1. CoPdPtNi$_{2}$ (Pm), 1 + 1 superlattice: PET-OMat-S (machine-learned potential) bulk modulus 195 GPa
2. gallium(III) phosphide (GaP): PBE bulk modulus 77 GPa; vs experiment: bulk modulus 88.7 GPa
3. TaNbCN (P3m1), 2 + 2 superlattice: MACE-MPA-0 (machine-learned potential) bulk modulus 328 GPa
4. MgVAsP (P$\bar{3}$m1), 4 + 4 superlattice: PET-OMat-S (machine-learned potential) bulk modulus 88 GPa
5. ZrHfCN (P4/mmm): PBEsol bulk modulus 261 GPa
6. Cs2V2I3Br3 (P-3m1), 2 + 2 superlattice: PET-OMat-S+D3(BJ) (machine-learned potential) (remark: not the ground state) bulk modulus 16 GPa
7. YNiIr (Pma2), 2 + 2 superlattice: PET-OMat-S (machine-learned potential) bulk modulus 151 GPa
8. Fe$_{2}$Co$_{2}$PdPtNi$_{2}$ (Pmmm), 1 + 1 superlattice: EAM (force field) bulk modulus 167 GPa
9. Zr$_{2}$SSe$_{3}$ (P3m1): PBE+D3(BJ) bulk modulus 38 GPa
10. SnPbSi$_{2}$Ge$_{4}$ (P3m1), 1 + 1 superlattice: PET-OMAD-S (machine-learned potential) bulk modulus 57 GPa
11. zinc blende aluminium phosphide: SevenNet-0 (machine-learned potential) bulk modulus 86 GPa; vs experiment: bulk modulus 95 GPa
12. Mg$_{2}$PI (R3m): SevenNet-l3i5 (machine-learned potential) bulk modulus 26 GPa
13. AlInGaP$_{2}$As (Pmm2), 1 + 1 superlattice: PET-MAD-S 1.6 (machine-learned potential) bulk modulus 69 GPa
14. BaAl$_{2}$Ga$_{2}$ (Fmmm), 3 + 3 superlattice: PET-OMAD-S (machine-learned potential) bulk modulus 49 GPa
15. Ga$_{3}$AlN$_{2}$P$_{2}$ (Cm): MACE-MPA-0 (machine-learned potential) bulk modulus 87 GPa
16. platinum diarsenide (PtAs$_{2}$) (C2/c): PBE bulk modulus 88 GPa; vs experiment: PtAs2 (cubic pyrite, Pa-3): bulk modulus 224 GPa (powder, synchrotron X-ray diffraction in diamond anvil cell)
17. Li$_{2}$Zn$_{3}$Te$_{4}$ (P$\bar{4}$3m): PET-OMAD-S (machine-learned potential) bulk modulus 36 GPa
18. PdCo$_{2}$Pt (C2/m): SevenNet-0 (machine-learned potential) bulk modulus 184 GPa
19. MgCdO$_{2}$ (P$\bar{4}$m2): MACE-MPA-0 (machine-learned potential) bulk modulus 96 GPa
20. PdNiSiGe (Pm), 1 + 1 superlattice: MACE-MPA-0 (machine-learned potential) bulk modulus 137 GPa
21. Co2NiPdGeSi3 (Pm), 1 + 1 superlattice: SevenNet-0 (machine-learned potential) bulk modulus 164 GPa
22. MgSn$_{2}$I$_{6}$ (P$\bar{3}$1m): PET-OMat-S+D3(BJ) (machine-learned potential) bulk modulus 27 GPa
23. In2IBr (Amm2), 1 + 1 superlattice: PET-OMat-S+D3(BJ) (machine-learned potential) bulk modulus 18 GPa
24. NbWMo$_{6}$ (Pmmm), 1 + 1 superlattice: PET-OMAD-S (machine-learned potential) bulk modulus 250 GPa